Calculated properties

## NpAu$_{2}$Ge$_{2}$ in I4/mmm
OFR2 results
remark: not the ground state
electronic DOS in a window of about ±0.2 eV centered on the Fermi energy: 0.401 states/eV per atom
spin polarization near the Fermi level: 35.64 %
largest single-site spin moment (m$_{max}$): 3.860 μB

## LiScTaCoCu$_{2}$Al$_{3}$ in Pm, (001) biaxial strain, ε = -1.6%
PBEsol results
electronic DOS in a window of about ±0.2 eV centered on the Fermi energy: 0.703 states/eV per atom
strain-induced change in total energy: 3.702 meV per atom
average in-plane stress (tensile positive): -2.539 GPa

## Cs$_{2}$UO$_{4}$ in I4/mmm, (001) biaxial strain, ε = +0.75%
r²SCAN results
static dielectric constant κ: 12.6

## Au4AgGa in Cmmm, on the lattice of Au4CuGa
PBEsol results
electronic DOS in a window of about ±0.2 eV centered on the Fermi energy: 0.320 states/eV per atom

## TiAl$_{3}$ in Fm$\bar{3}$m
EAM (force field) results
volume: 18.3 Å³ per atom

## terbium gallium garnet (Tb$_{3}$Ga$_{5}$O$_{12}$)
SevenNet-0 (machine-learned potential) results
isotropic shear modulus μ (Hill approximation): 74.25 GPa
Hill-averaged Young's modulus: 192.1 GPa
single-crystal elastic constant C11: 248.0 GPa
single-crystal elastic constant C12: 108.4 GPa
single-crystal elastic constant C44: 77.40 GPa
polycrystalline Poisson's ratio ν (Hill average): 0.293
experiment: C44 = 96.7 GPa (single crystal, 1.4 K, ultrasound velocity)

## Hf$_{4}$CrC$_{2}$Te in P$\bar{6}$m2, lattice fixed to that of Hf$_{4}$AlC$_{2}$Te
rMS-RPBEl results
total magnetic moment per atom: 0.38 μB/atom

## Sn$_{4}$SiCGe$_{4}$ in P1, (001) biaxial strain, ε = -0.5%
PET-OMAD-S (machine-learned potential) results
volume: 23.6 Å³ per atom

## CaIn$_{2}$Te$_{4}$ in I422, (001) biaxial strain, ε = -1.5%
PBEsol results
m$_{e}$*: 0.20 m₀

## ScAgSe2 in P-3m1, +2.25% biaxial strain in the (10-10) plane
HSE12 results
theoretical direct band gap: 2.667 eV

## Ti$_{6}$W$_{5}$Al in Immm, under uniaxial strain of -1.5% in the [100] direction
PBEsol results
electronic DOS in a window of about ±0.4 eV centered on the Fermi energy: 1.130 states/eV per atom
strain-induced change in total energy: 1.916 meV per atom
uniaxial normal stress (compression negative): -1.926 GPa

## Cd$_{5}$Hg$_{2}$STe$_{6}$ in Cm, (001) biaxial strain, ε = +2.4%
HSE06 results
volume: 34.4 Å³ per atom

## CH$_{7}$N$_{7}$O$_{4}$ in Pc
HSE06+D3(BJ) results
theoretical bandgap energy: 4.07 eV

## hexagonal close-packed Lu
r²SCAN results
electronic DOS in a window of about ±0.2 eV centered on the Fermi energy: 1.646 states/eV per atom
mean magnitude of the group velocity on the Fermi surface: 3.036 10⁵ m/s

## Ag$_{4}$TiTe$_{4}$ in I$\bar{4}$2m
PET-OMat-S (machine-learned potential) results
volume: 30.1 Å³ per atom

## MnCo$_{2}$Ir$_{2}$ZnGa$_{2}$ in P4mm
PBEsol results
total magnetic moment per atom: 0.50 μB/atom

## rutile VO$_{2}$ in P4$_{2}$/mnm, strained +1.5% in shear between [001] and [100]
r2SCAN+D3(BJ) results
total magnetic moment per atom: 0.33 μB/atom

## NbPtNi2Al4 in R3m
HSE06 results
theoretical bandgap energy: 0.00 eV

## Cr2Ru3Sn in P4/mmm
r²SCAN results
electronic DOS in a window of about ±0.2 eV centered on the Fermi energy: 0.825 states/eV per atom
spin polarization near the Fermi level: 69.76 %
largest single-site spin moment (m$_{max}$): 2.037 μB

## NbPt$_{7}$ in Fm$\bar{3}$m
GFN1-xTB (tight binding) results
wavenumber of the lowest-lying optical phonon at the Brillouin zone centre (negative if imaginary): -58.09 cm⁻¹

## K$_{2}$Li$_{4}$SbAs in Pmm2
PBEsol results
median of the optical transition energies: 3.410 eV

## NbAg3 in P4/nmm, -1.5% uniaxial strain along [001]
M06-SX results
electronic DOS in a window of about ±0.2 eV centered on the Fermi energy: 0.331 states/eV per atom

## Pd$_{4}$PtSe in C2/m
r²SCAN results
volume: 15.4 Å³ per atom

## SrFeAlSe4 in P4/nbm, at 1 GPa
rSCAN results
largest single-site spin moment (m$_{max}$): 3.736 μB

## BaTaP$_{2}$ in R$\bar{3}$m
r²SCAN results
electronic DOS in a window of about ±0.2 eV centered on the Fermi energy: 0.548 states/eV per atom
mean magnitude of the group velocity on the Fermi surface: 4.360 10⁵ m/s
isotropic shear modulus μ (Hill approximation): 54.64 GPa
Hill-averaged Young's modulus: 136.4 GPa
single-crystal elastic constant C11: 149.0 GPa
single-crystal elastic constant C12: 43.56 GPa

## IrCoRhAl$_{4}$ in Amm2, (001) biaxial strain, ε = +1%
BEEF-vdW results
volume: 14.7 Å³ per atom

## BGa$_{3}$Al$_{3}$Sb$_{7}$ in R3m
SevenNet-l3i5 (machine-learned potential) results
volume: 28.0 Å³ per atom

## Sn$_{2}$VMo$_{2}$S$_{10}$ in P$\bar{3}$m1
PBEsol+DMFT results
theoretical bandgap energy: 0.00 eV

## Ce$_{2}$CoRuSi$_{2}$ in P$\bar{4}$m2
MACE-MPA-0 (machine-learned potential) results
formation enthalpy: -0.69 eV/atom

## IrCo$_{6}$Pt in P$\bar{6}$m2
PBEsol results
compression modulus: 242 GPa

## SrCa$_{3}$Ir$_{2}$Ag$_{2}$N$_{2}$ in Fmmm
WC results
remark: doubtful: it includes the strain energy of another functional's geometry
formation enthalpy: -0.59 eV/atom

## Fe$_{4}$Ir$_{2}$GaSn in P$\bar{4}$m2, lattice fixed to that of Fe$_{4}$Ir$_{2}$GaGe
PBEsol results
electronic DOS in a window of about ±0.2 eV centered on the Fermi energy: 0.478 states/eV per atom
spin polarization near the Fermi level: -27.66 %
isotropic shear modulus μ (Hill approximation): 79.67 GPa
Hill-averaged Young's modulus: 218.7 GPa
single-crystal elastic constant C11: 436.3 GPa
single-crystal elastic constant C12: 152.2 GPa